We ran PBEsol on orthorhombic LaBiAl$_{2}$O$_{6}$ (Imm2, No. 44) (uniaxial strain ε = -1.5% along [100]) (remark: doubtful: this method may have relaxed the cell to another structure than the given one) and found that its lowest zone-center optical phonon frequency (negative if imaginary) is 41.18 1/cm.
When trigonal Mn$_{9}$Co$_{2}$Pt (P-3m1, No. 164) is calculated with PET-OMat-S (machine-learned potential) (remark: doubtful: the cell and its end members may not have kept one structure), the alloy formation enthalpy from the Pm-3m parent compounds Mn$_{3}$Co and Mn$_{3}$Pt is 9.098 meV/atom.
We ran r²SCAN+D3(BJ)-ATM on monoclinic Ga$_{3}$SiCN$_{3}$ (Pm, No. 6) and found that its ε$_{s}$ is 10.
When orthorhombic KTe (Pbam, No. 55) is calculated with HISS+SOC, the calculated smallest direct gap is 1.789 eV.
We ran r2SCAN on monoclinic Pb$_{2}$Te$_{5}$ (C2/m, No. 12) and found that its calculated density is 6.494 g/cc, its average distance from each atom to its closest neighbor is 2.909 angstrom, its cell length a is 14.88 angstrom, its unit cell dimension b is 4.396 angstrom, its c-axis lattice parameter is 9.928 angstrom and its β (conventional cell) is 124.0 degrees.
When tetragonal SrCuSi (I4$_{1}$md, No. 109) is calculated with PET-MAD-S 1.6 (machine-learned potential) (remark: without LO-TO splitting), the maximum zone-center phonon frequency (no LO-TO splitting) is 272 1/cm.
When tetragonal MgZnPb$_{2}$As$_{4}$ (I-4, No. 82) (uniaxial strain ε = +2.4% along [100]) is calculated with vdW-DF3-opt1, the strain energy is 1.553 meV/atom and the uniaxial stress σ (positive in tension) is 0.825 GPa.
When Li2SrCaSb2 (P-3m1) is calculated with PBEsol, the C$_{33}$ is 54.94 GPa, the C$_{44}$ is 31.83 GPa, the Poisson's ratio (Voigt–Reuss–Hill average) is 0.180, the polycrystalline longitudinal sound velocity is 4.327 km/s, the v$_{t}$ (polycrystal) is 2.704 km/s and the Θ$_{D}$ (elastic) is 301.7 K.
We ran LDA on trigonal NiPSe (P3m1, No. 156) and found that its formation energy from the elements is -0.2 eV per atom.
We ran PET-OMat-S (machine-learned potential) on tetragonal ordered Rb$_{1.5}$K$_{0.5}$Se (P-4m2, No. 115) (remark: without LO-TO splitting) and found that its maximum zone-center phonon frequency (no LO-TO splitting) is 113 1/cm.
We ran AM05 on tetragonal LuAu$_{2}$In$_{2}$ (I4/mmm, No. 139) (remark: doubtful: it includes the strain energy of another functional's geometry) and found that its formation energy from the elements is -0.4 eV per atom.
When rhombohedral Sr$_{4}$As$_{2}$BrI (R-3m, No. 166) is calculated with HSE06, the formation energy from the elements is -1.7 eV per atom.
We ran PET-MAD-S 1.6 (machine-learned potential) on tetragonal MgAg$_{2}$SiSe$_{4}$ (I-42m, No. 121) (uniaxial strain ε = +1.5% along [001]) and found that its atomic volume is 25 Å3/atom.
When trigonal Cu$_{3}$O (P-31m, No. 162) (pressurized to 6 GPa) is calculated with AM05, the atomic volume is 10 Å3/atom.
When HfCuAl (P-6m2) is calculated with r2SCAN, the calculated density is 9.149 g/cc, the average distance from each atom to its closest neighbor is 2.603 angstrom, the cell length a is 4.245 angstrom, the c-axis lattice parameter is 6.258 angstrom and the mean Al-site bond distance (CN = 3) is 2.451 angstrom.
When orthorhombic Y$_{2}$Ir$_{2}$Cu (Immm, No. 71) is calculated with HSE06 (remark: without LO-TO splitting), the maximum zone-center phonon frequency (no LO-TO splitting) is 206 1/cm.
When hexagonal Zr$_{4}$C$_{2}$TeSe (P-6m2, No. 187) is calculated with MACE-MPA-0 (machine-learned potential) (remark: without LO-TO splitting), the maximum zone-center phonon frequency (no LO-TO splitting) is 440 1/cm.
When Mg2C3 (Pnnm) (+6.75% shear strain between [001] and [010]) is calculated with PBEsol, the ε$_{s}$ is 11.
When NaLa2InTe4 (P2/m) is calculated with r2SCAN, the lowest zone-center optical phonon frequency (negative if imaginary) is 39.44 1/cm.
When cubic NiAlSb (F-43m, No. 216) is calculated with SevenNet-l3i5 (machine-learned potential) (remark: without LO-TO splitting), the maximum zone-center phonon frequency (no LO-TO splitting) is 231 1/cm.
We ran TM on tetragonal CaMgCu (I4mm, No. 107) and found that its mean Fermi velocity ⟨v$_{F}$⟩ is 5.187 10⁵ m/s.
When hexagonal LiPbN (P6$_{3}$mc, No. 186) is calculated with PBEsol, the atomic volume is 17 Å3/atom.
We ran r2SCAN on AgInZrTe3 (P21/m) and found that its calculated E$_{g}$ is 0.2 eV.
We ran rVV10 on rhombohedral GeBiTe$_{3}$ (R-3, No. 148) (uniaxial strain ε = +3% along [1-100]) and found that its strain energy is 3.422 meV/atom and its uniaxial stress σ (positive in tension) is 1.039 GPa.
We ran r2SCAN on orthorhombic ScGa$_{2}$AlN$_{4}$ (Pmm2, No. 25) (uniaxial strain ε = +2% along [100]) and found that its maximum distance from Al to its first-shell neighbors is 1.937 angstrom and its mean ε$_{trans}$ is -0.562 %.
When tetragonal CsMg$_{4}$As$_{3}$ (P4/mmm, No. 123) is calculated with MACE-MPA-0 (machine-learned potential), the C$_{44}$ is 8.32 GPa, the Poisson's ratio (Voigt–Reuss–Hill average) is 0.236, the polycrystalline longitudinal sound velocity is 3.563 km/s, the v$_{t}$ (polycrystal) is 2.095 km/s and the Θ$_{D}$ (elastic) is 228.5 K.
When tetragonal BaRu$_{2}$BGe$_{2}$ (P4/mmm, No. 123) is calculated with PBEsol, the atomic volume is 18 Å3/atom.
We ran PBEsol on rhombohedral InFeNAs (R3m, No. 160) and found that its calculated E$_{g}$ is 0.0 eV.
We ran rev-vdW-DF2 on trigonal BiSCl (P3m1, No. 156) and found that its formation energy from the elements is -0.8 eV per atom. Experimentally, BiSCl (Pnma) has a formation enthalpy of -208 kJ/mol, or -0.717 eV per atom (give or take 0.023, at 298 K, from decomposition pressures).
When trigonal Be$_{3}$ZnS$_{3}$Se (P3m1, No. 156) is calculated with BLYP+U, the atomic volume is 17 Å3/atom.
We ran LDA on chalcopyrite MgSiP$_{2}$ (remark: doubtful: it includes the strain energy of another functional's geometry) and found that its formation energy from the elements is -0.4 eV per atom.
When 3R-MoSe$_{2}$ (R3m, No. 160) (under biaxial strain of -1.2% in the (0001) plane) is calculated with PBEsol+DMFT, the calculated E$_{g}$ is 1.0 eV. In experiments on MoSe2 (R3m), the optical gap is 1.54 eV (nanostructure, 1 layer, photoluminescence).